Within rev-vdW-DF2, MoSeTe [P$\bar{3}$m1] ((0001)-plane biaxial strain: -2.4%) is found to have a CBM effective mass of 0.51 m_e.

Within rev-vdW-DF2, Mo$_3$Nb$_3$Ti$_2$ [Pmm2] is found to have a calculated E$_g$ of 0.00 eV.

Within PBEsol, a sheet of TaS2 is found to have a density of states N(E) averaged over approximately E$_F$ ± 0.2 eV of 0.487 states/eV per atom and a mean 2D Young's modulus of 101.5 N/m.

delafossite copper indium oxide [R$\bar{3}$m] ((10$\bar{1}$0)-plane biaxial strain: +1%) was studied in PBE+D3(BJ) (remark: doubtful: the gap is so narrow that the bands may be inverted), where its CBM effective mass equals 0.47 m_e.

TaAsCl [R3m] (1 GPa) was studied in PBE+D3(BJ), where its dilatation ΔV/V equals -1.915 %.

Within PET-OMAD-S (machine-learned potential), zinc-blende mercuric selenide [F$\bar{4}$3m] ((001)-plane biaxial strain: +1.5%) (remark: without LO-TO splitting) is found to have a highest-frequency Γ mode without LO–TO splitting of 125 cm⁻¹. In experiments on unstrained HgSe (F-43m), the highest zone-centre phonon is 133 cm⁻¹ (90 K, Raman scattering).

Zn$_2$Na$_4$CS$_2$ [P4/mmm] was studied in PET-OMat-S (machine-learned potential), where its E$_f$ equals -0.04 eV/atom.

In$_2$Tl$_2$IClBr$_2$ [P4mm] was studied in PW91, where its hole effective mass (harmonic mean over directions) equals 0.430 m_e.

Al2B4N5P [Cm] (at 1 GPa) was studied in r²SCAN+rVV10, where its cell length a equals 14.52 angstrom, its b-axis length equals 2.574 angstrom, its c lattice constant equals 8.184 angstrom, its density equals 2.351 g/cm^3, its average nearest-neighbor distance equals 1.543 angstrom and its shortest Al–X distance (X in the first shell) equals 1.738 angstrom.

rutile VO2 [P42/mnm] (+1.5% biaxial strain in the (110) plane) was studied in CHGNet 0.3.0 (machine-learned potential) (remark: doubtful: it relaxed to a cell whose proportions differ from the given one's by over 8%), where its cell volume per atom equals 10.5 A^3/atom. When unstrained VO2 (P42/mnm) is measured, the volume is 9.77 Å³/atom (diffraction).

GeSi$_7$ [R3m] was studied in GFN1-xTB (tight binding), where its hole effective mass (harmonic mean over directions) equals 0.287 m_e.

ZrSi$_5$C$_6$ [P3m1] was studied in GFN1-xTB (tight binding) (remark: without LO-TO splitting), where its highest-frequency Γ mode without LO–TO splitting equals 833 cm⁻¹.

Within rigid-ion Morse (force field), Ti$_2$SiGeO$_8$ [Immm] ((001)-plane biaxial strain: +1%) is found to have a cell volume per atom of 9.8 A^3/atom.

Within LDA, AlB2N3 [P-6m2] is found to have a density of states N(E) averaged over approximately E$_F$ ± 0.4 eV of 0.107 states/eV per atom.

Within vdW-DF-cx, PbSnPt$_5$ [P4/mmm] is found to have a density of states N(E) averaged over approximately E$_F$ ± 0.2 eV of 0.289 states/eV per atom.

Within PBE, HgSiO$_3$ [C2/m] is found to have an E$_f$ of -1.50 eV/atom.

Ru2Si [P63/mmc] (at 6 GPa) was studied in PBEsol, where its cell volume per atom equals 12.8 A^3/atom.

In$_2$TeS [Fmmm] was studied in r²SCAN, where its E$_f$ equals -0.45 eV/atom.

Bi$_2$GaTl [P4/mmm] (6 GPa) was studied in PET-MAD-S 1.6 (machine-learned potential), where its cell volume per atom equals 25.8 A^3/atom.

Cu2InGaO4 [P-3m1] (+1.5% uniaxial strain along [0001]) was studied in PBEsol (remark: without LO-TO splitting), where its highest-frequency Γ mode without LO–TO splitting equals 700 cm⁻¹.

InCrLa$_4$ [F$\bar{4}$3m] was studied in PBE, where its total magnetic moment per atom equals 0.36 μB/atom.

Sn$_3$In$_7$Pd$_2$ [P3m1] was studied in PET-OMat-S (machine-learned potential), where its E$_f$ equals -0.14 eV/atom.

rutile TiO2 [P42/mnm] (-1.6% uniaxial strain along [001]) was studied in PET-OMat-S (machine-learned potential), where its elastic strain energy equals 3.155 meV/atom and its σ (uniaxial, tension positive) equals -6.019 GPa.

Cu$_2$SbBr [P3m1] was studied in rSCAN (remark: doubtful: it includes the strain energy of another functional's geometry), where its E$_f$ equals -0.06 eV/atom.